{"formula": "BaPbZr2O6", "sg": "P4/mmm", "xc": "GLLB-SC", "calculated lowest direct bandgap [eV]": 6.010}
{"formula": "Ru2O3", "sg": "R-3c", "xc": "PET-OMat-S (machine-learned potential)", "C44 [GPa]": 128.8, "Voigt-Reuss-Hill Poisson ratio ν_VRH": 0.385, "isotropic aggregate VP [km/s]": 6.121, "polycrystalline transverse sound velocity [km/s]": 2.644, "Debye characteristic temperature from elastic data [K]": 403.5}
{"formula": "In2PSb", "sg": "P3m1", "case": "at 4 GPa", "xc": "MS2", "near-Fermi-level density of states (DOS, window half-width ≈ 0.2 eV) [states/eV per atom]": 0.022}
{"formula": "In2CrO6", "sg": "P-31m", "xc": "PBEsol0", "calculated E_gap [eV]": 2.10}
{"formula": "PbCdI4", "sg": "P4/mmm", "xc": "GGA-PBE", "atomic volume [A^3/atom]": 39.7}
{"formula": "FeCo2Pd", "sg": "P4mm", "xc": "GGA-PBE", "atomic volume [A^3/atom]": 12.4}
{"formula": "NaH6TeO6F", "sg": "R3", "case": "-0.8% uniaxial strain along [0001]", "xc": "GGA-PBE", "electron effective mass m* [m_0]": 0.74}
{"formula": "CuInCl4", "sg": "P2/m", "xc": "PBE+D3(BJ)", "atomic volume [A^3/atom]": 23.0}
{"formula": "ScTeCl", "case": "sheet", "xc": "LDA", "length of lattice vector a [Å]": 4.306, "b lattice parameter [Å]": 5.932, "average nearest-neighbor distance [Å]": 2.414, "thickness between the outermost atoms [Å]": 5.732, "minimum first-shell coordination distance d_min of Te [Å]": 2.775, "longest Te bond length in the first coordination shell [Å]": 2.785}
{"formula": "NbSn2", "sg": "Fddd", "case": "+1.2% uniaxial strain along [001]", "experiment": "unstrained NbSn2 (Fddd): band gap 0 eV (a metal, no gap)", "xc": "r²SCAN", "calculated E_gap [eV]": 0.00}
{"formula": "CaCdO2", "sg": "P4/mmm", "xc": "PW91", "remark": "doubtful: the k-mesh, or the interpolation on it, may be too coarse", "near-Fermi-level density of states (DOS, window half-width ≈ 0.2 eV) [states/eV per atom]": 0.086}
{"formula": "SrTiO3", "sg": "P4mm", "experiment": "SrTiO3 (Pm-3m): band gap 3.2 eV (powder, photoelectrochemical photocurrent spectrum)", "xc": "GW (G0W0 from LDA)", "calculated E_gap [eV]": 3.44}
{"formula": "Mo6IrPt", "sg": "Pm-3", "case": "+2.25% shear strain between [110] and [001]", "xc": "PET-OMat-S (machine-learned potential)", "E(ε) − E(0) [meV atom⁻¹]": 1.560, "shearing stress (τ) [GPa]": 1.453}
{"formula": "NaLaHf2O6", "sg": "P4/mmm", "xc": "SevenNet-l3i5 (machine-learned potential)", "enthalpy of formation [eV atom⁻¹]": -3.26}
{"formula": "alpha-Ti3C2Al", "xc": "GGA-PBEsol", "atomic volume [A^3/atom]": 12.4}
{"formula": "Hf2TiGeO8", "sg": "Cm", "xc": "PBEsol+U", "remark": "doubtful", "hole eff. mass (directional harmonic avg.) [m_0]": 4.860}